Task: estimate the r²SCAN shifted to the HSE06 gap result for K2GeO2S (C2/m).
Answer: onset of direct absorption at 1 per μm 4.56 eV, calculated onset above band gap 0.27 eV, onset of direct absorption at 10 per μm 5.55 eV, direct absorption at 589 nm 0.00 per μm and efficiency of an ideal solar cell 0.5 μm thick by direct absorption 0.0 %

Task: estimate the r²SCAN result for Y3Sn7 (Cmmm).
Answer: colour CIELAB (L*) 83, colour CIELAB (a*) 2, colour CIELAB (b*) 0.00 and colour CIELAB (C*) 2

Task: estimate the r²SCAN+rVV10 result for La4RhPTe2 (P2/m).
Answer: states at the Fermi level 0.81 per eV per atom

Q: What does r²SCAN give for ordered Ba0.5Sr0.5PdGa (P-3m1)?
A: The mean Bader basin volume (Ba) is 28.5 Å³, the mean Bader basin volume (Sr) is 19.9 Å³, the mean Bader basin volume (Pd) is 29.8 Å³ and the mean Bader basin volume (Ga) is 23.5 Å³.

Q: What does r²SCAN give for sodium niobium oxide (Pna21)?
A: The field gradient Vzz (Na) is -0.63 ×10²¹ V/m², the field gradient's asymmetry (Na) is 0.79, the quadrupole coupling size (Na) is 1.59 MHz, the highest NQR line (Na) is 0.871 MHz, the field gradient Vzz (Nb) is 2.59 ×10²¹ V/m² and the field gradient's asymmetry (Nb) is 0.59.
Experiment gives NaNbO3 (Pmc21) a quadrupole coupling of 2.1 MHz (for Na, for ²³Na, the larger of two sites, by nuclear magnetic resonance, on a sample made by solid-state synthesis) and a field gradient asymmetry of 0.7 (for Nb, give or take 0.1, by nuclear magnetic resonance).

Q: What does r²SCAN give for TbPdGe2 (Immm)?
A: The reflectance (450 nm) is 49 %, the reflectance (550 nm) is 51 %, the reflectance (633 nm) is 53 % and the reflectance (650 nm) is 53 %.

Q: What does r²SCAN+rVV10 give for Sr3RhP2 (Pnma)?
A: The field gradient Vzz (Rh) is 11.8 ×10²¹ V/m² and the field gradient's asymmetry (Rh) is 0.01.

Q: What does r²SCAN+rVV10 give for ordered Sr0.2Ca0.8Se (C2/m)?
A: The bulk modulus is 52 GPa.

Q: What does r²SCAN+rVV10 give for Rb2GeOSeS (C2/m)?
A: The energy of formation is -1.38 eV/atom.

Q: What does r²SCAN+rVV10 give for Ag2GeTe3 (Cc)?
A: The hole mass (at 4° from the normal to the ab plane) is 0.19 m_e, the hole mass (along b) is 0.87 m_e and the hole mass (at 4° from a) is 1.5 m_e.

Q: What does r²SCAN shifted to the HSE06 gap give for Yb2Te4O11 (C2/c)?
A: The onset of direct absorption at 1 per μm is 3.89 eV, the calculated onset above band gap is 0.02 eV, the onset of direct absorption at 10 per μm is 3.99 eV, the direct absorption at 589 nm is 0.00 per μm and the efficiency of an ideal solar cell 0.5 μm thick by direct absorption is 0.1 %.

Q: What does r²SCAN give for LaMgZn2Ga2 (P-3m1)?
A: The field gradient Vzz (La) is 1.21 ×10²¹ V/m², the field gradient's asymmetry (La) is 0.00, the quadrupole coupling size (La) is 6.04 MHz, the highest NQR line (La) is 1.29 MHz, the field gradient Vzz (Mg) is -0.35 ×10²¹ V/m² and the field gradient's asymmetry (Mg) is 0.00.